Compound	Space group	System	Functional	Result	observed
Zr₂Ti₃CuSb₃	P6₃/mcm	-	r2SCAN+rVV10	V/N 19 Å^3/atom	-
RbCrCl₃	P2₁/c	-	r2SCAN+rVV10	largest local moment 3.38 Bohr magnetons; magnetisation μ_0M 0.00 T; ferromagnetic stabilization energy relative to the lowest competing magnetic order -6 meV per magnetic atom	-
NbPb₇S₂	P6̄m2	-	r2SCAN+rVV10	E_form -0.4 eV per atom	-
KMo₃Se₃	P6₃/m	-	r2SCAN+rVV10	E_form -0.8 eV per atom	-
CdIn2S4	Fd-3m	gap: G0W0, wavelength: 480, thickness: 500	r2SCAN+rVV10	computed Kane parameter E_p for the transition across the lowest direct bandgap 0.00 eV	-
MoTe₂	P2₁/m	-	r2SCAN+D4	V/N 26 Å^3/atom	MoTe2 (P63/mmc): volume 24.96 Å³/atom (diffraction)
CuRhF₆	R3̄	-	DFT (r2SCAN)	bulk modulus 55 GPa	-
SrCuF₄	I4/mcm	-	r2SCAN+rVV10	net magnetic moment μ 0.0 μB/atom	-
MgFeF₆	Cmmm	-	r2SCAN+U	V/N 12 Å^3/atom	-
Ba2ZrSnO6	Fm-3m	-	DD-RSH-CAM with spin-orbit coupling	computed VBM–CBM gap 7.5 eV	BaZr0.5Sn0.5O3 (alloy, Pm-3m): band gap 4.2 eV (UV-vis diffuse reflectance at room temperature)
SrCaSn	P6̄2m	-	DFT-PBE	V/N 35 Å^3/atom	SrCaSn (Pnma): volume 35.12 Å³/atom (diffraction)
LiYSe₂	P3m1	start: r²SCAN	G0W0@r2SCAN	lowest direct r2SCAN+G0W0 bandgap 4.48 eV; minimum direct gap minus fundamental gap from G0W0 on top of r2SCAN 0.74 eV	-